PET-MAD-S 1.6+D3(BJ) (machine-learned potential) run on ZnPInS4 (Imma) finished: bulk modulus = 78 GPa
r2SCAN+SOC run on Cu2HgGeSe2Te2 (Fmm2), -1.6% biaxial strain in the (010) plane finished: density of states within about 0.2 eV of the Fermi level = 0.046 states/eV per atom
HSE06 hybrid DFT run on triclinic TiAgCl6 (P-1) (remark: doubtful: it relaxed to a cell whose proportions differ from the given one's by over 8%) finished: net moment = 0.12 μB per atom
DFT-LDA run on orthorhombic ordered In0.25Al0.25Ga0.5Sb (Amm2) finished: volume = 29.1 Å³ per atom
DFT (PBEsol) run on tetragonal PtLi2In (P4/mmm), cell parameters taken from PtAu2In finished: resistivity from phonons at 300 K (in the basal plane) = 12.65 μΩ cm, resistivity from phonons at 300 K (along c) = 21.55 μΩ cm, electron-phonon coupling constant λ = 0.522, electrons' mean free path at 300 K = 7.781 nm
PET-OMAD-S (machine-learned potential) run on tetragonal Hf2RhZn (P4/mmm) finished: shear modulus (Hill average) = 29.85 GPa, Young's modulus (Hill average) = 83.50 GPa, elastic constant C11 = 158.1 GPa, elastic constant C12 = 143.5 GPa, elastic constant C13 = 118.3 GPa, elastic constant C33 = 162.0 GPa
HSE06 hybrid DFT run on tetragonal LiZnPO4 (I-4), under uniaxial strain of -1% in the [100] direction finished: calculated band gap = 6.24 eV
DFT (PBEsol) run on orthorhombic MnPt3O6 (Cmmm) (remark: not the ground state) finished: energy of formation = -0.76 eV per atom
DFT-LDA run on VRh (P4/mmm), on the lattice of VPt finished: density of states within about 0.2 eV of the Fermi level = 1.200 states/eV per atom, mean Fermi velocity = 4.395 10⁵ m/s, largest spin moment on one atom = 0.000 μB
PET-OMAD-S (machine-learned potential) run on cubic TiIrRhCu (F-43m) finished: bulk modulus = 223 GPa
r2SCAN meta-GGA run on orthorhombic Ba2Br5 (Ibam), (001)-plane biaxial strain: -2.25%, cell clamped out of plane (remark: without LO-TO splitting) finished: top optical phonon = 153 cm⁻¹
SG4 run on rhombohedral BaZrO3 (R-3c) finished: volume = 14.6 Å³ per atom [observed: BaZrO3 (Pm-3m): volume = 14.73 Å³/atom (diffraction)]
PBEsol+U run on monoclinic Rb2SnZn2Te4 (C2/m) finished: hole mass (harmonic mean over directions) = 0.554 m_e
r2SCAN meta-GGA run on LaCo2In2B (P4/mmm) finished: net moment = 0.34 μB per atom
DFT (PBEsol) run on tetragonal HfNbO4 (I-4m2), at p = 16 GPa finished: resistivity times mean free path, ρλ (along c) = 20.40 10⁻¹⁶ Ω m²
MACE-MPA-0 (machine-learned potential) run on Zr4Si2CN (P-3m1), -1.5% biaxial strain in the (0001) plane finished: lowest optical phonon at the zone centre (negative if imaginary) = 83.45 cm⁻¹
DFT (PBEsol) run on tetragonal MnNb2Rh3 (P4/mmm) (remark: not the ground state) finished: energy of formation = -0.30 eV per atom
MACE-MPA-0 (machine-learned potential) run on trigonal ordered Hf0.5Zr1.5GeN (P3m1) (remark: without LO-TO splitting) finished: top optical phonon = 436 cm⁻¹
DFT (PBEsol) run on monoclinic CaMnS2O8 (C2/m) (remark: without LO-TO splitting) finished: top optical phonon = 1209 cm⁻¹
HSEsol run on tetragonal Na2GeN2 (I4/mmm) (remark: without LO-TO splitting) finished: top optical phonon = 1011 cm⁻¹
AM05 run on cubic LaYHgZn (F-43m) finished: lowest optical phonon at the zone centre (negative if imaginary) = 86.30 cm⁻¹
r2SCAN meta-GGA run on tetragonal CaHfGa (P4/nmm) finished: resistivity from phonons at 300 K (in the basal plane) = 44.26 μΩ cm, resistivity from phonons at 300 K (along c) = 220.2 μΩ cm, electron-phonon coupling constant λ = 0.435, electrons' mean free path at 300 K = 3.944 nm
r2SCAN meta-GGA run on tetragonal CaPdAl6 (P4/mmm), ε_biax = -1.6% in the (001) plane finished: density of states within about 0.2 eV of the Fermi level = 0.276 states/eV per atom, mean in-plane stress, positive in tension = -1.612 GPa
DFT (PBEsol) run on NiCu (Pm-3m), on the lattice of PdCu finished: net moment = 0.10 μB per atom
DFT (PBEsol) run on orthorhombic Sb2Te5 (Fdd2), cell parameters taken from As2Te5 (remark: doubtful) finished: mean electronic relative permittivity = 18.16, long-wavelength refractive index (mean over directions) = 4.261
mBEEF run on tetragonal BeZnGeTe4 (I-4) finished: calculated band gap = 0.73 eV
SOGGA11 run on Ag3PS4 (P-43m) finished: lowest optical phonon at the zone centre (negative if imaginary) = 23.45 cm⁻¹
SevenNet-l3i5+D3(BJ) (machine-learned potential) run on Zn2SnTe4 (I-4) finished: elastic constant C44 = 23.40 GPa, Poisson's ratio (Hill average) = 0.315, longitudinal speed of sound in a polycrystal = 3.190 km/s, transverse speed of sound in a polycrystal = 1.659 km/s, elastic Debye temperature = 176.2 K
DFT-LDA run on trigonal SiP (P-3m1), ε_biax = +1% in the (0001) plane finished: energy relative to the unstrained cell = 1.674 meV/atom, mean in-plane stress, positive in tension = 1.564 GPa
PET-OMAD-S (machine-learned potential) run on tetragonal Ca2AuSn (P4/mmm) finished: bulk modulus = 47 GPa
DFT (PBEsol) run on Y2HfGa5 (I4mm) finished: resistivity at 300 K = 47.0 μΩ cm
r2SCAN meta-GGA run on rhombohedral YAsO3 (R3m) finished: lowest optical phonon at the zone centre (negative if imaginary) = 144.8 cm⁻¹, mean lattice thermal conductivity at 300 K = 7.812 W/(m K), lattice thermal conductivity across the c axis at 300 K = 8.463 W/(m K), mean lattice thermal conductivity at 300 K with a single isotope of each element = 7.815 W/(m K)